Computed values

ordered InAs$_{0.4}$Sb$_{0.6}$ in R$\bar{3}$m, rhombohedral by DFT-PBEsol => formation energy -0.02 eV/atom
ZrPd$_4$Au$_4$ in I4/mmm, tetragonal by WC => density of states within about 0.2 eV of the Fermi level 0.271 states/eV per atom
Na$_2$InBiCl$_6$ in R3, rhombohedral by PET-OMat-S (machine-learned potential) => shear modulus (Hill average) 5.82 GPa, Young's modulus (Hill average) 15.66 GPa, elastic constant C11 25.40 GPa, elastic constant C12 14.76 GPa, elastic constant C13 12.75 GPa, elastic constant C33 22.34 GPa
tetragonal Cs2KMoBrCl5 in #107 by PBEsol+DMFT => largest lasting moment of a d shell in the paramagnet 2.836 μB, largest instantaneous moment of a d shell 3.020 μB
H4CuO2Cl2 in Pmna, at 7.5 GPa by LDA+U => hole mass (harmonic mean over directions) 0.880 m_e, largest spin moment on one atom 0.627 μB
Ni$_5$Al$_4$Ge in P4/mmm, tetragonal by DFT (LDA) => volume 11.6 Å³/atom
V$_2$WFe in Fm$\bar{3}$m, cubic by r2SCAN+SOC => density of states within about 0.2 eV of the Fermi level 0.397 states/eV per atom
Pd$_2$CuAuZn in Cmcm, orthorhombic by DFT-PBEsol => formation energy -0.30 eV/atom
CS$_2$ in P4$_2$/mnm, tetragonal, at 4 GPa by rVV10 => electron effective mass 0.72 m_e
Rb2CsNbO4 in I-42m, +4.5% shear strain between [001] and [100] by TASK (remark: doubtful) => hole mass (harmonic mean over directions) 7.238 m_e
YbPd2 in Fd-3m by DFT (LDA) => volume 17.0 Å³/atom
W$_4$NbMo$_5$ in P4/mmm, tetragonal by PET-OMat-S (machine-learned potential) => shear modulus (Hill average) 121.0 GPa, Young's modulus (Hill average) 314.2 GPa, elastic constant C11 454.1 GPa, elastic constant C12 165.5 GPa, elastic constant C13 163.0 GPa, elastic constant C33 449.1 GPa
wurtzite-stannite Cu2CdGeS4 in Pmn21, -0.5% biaxial strain in the (010) plane by DFT-PBEsol => volume 19.3 Å³/atom [measured: unstrained Cu2CdGeS4 (Pmn21): volume = 19.85 Å³/atom (diffraction)]
NbWMoSe$_6$ in Cm, monoclinic, at 3 GPa by HSE06+D3(BJ) => theoretical band gap 0.00 eV
Sc$_3$HfCd$_4$ in P4/mmm, tetragonal by DFT-r2SCAN => bulk modulus 81 GPa
C$_3$H$_3$BrN$_2$O$_3$ in P2$_1$/m, monoclinic by HSE06+D3 => shortest distance from N to its first shell of neighbours 1.221 Å, longest distance from N to its first shell of neighbours 1.378 Å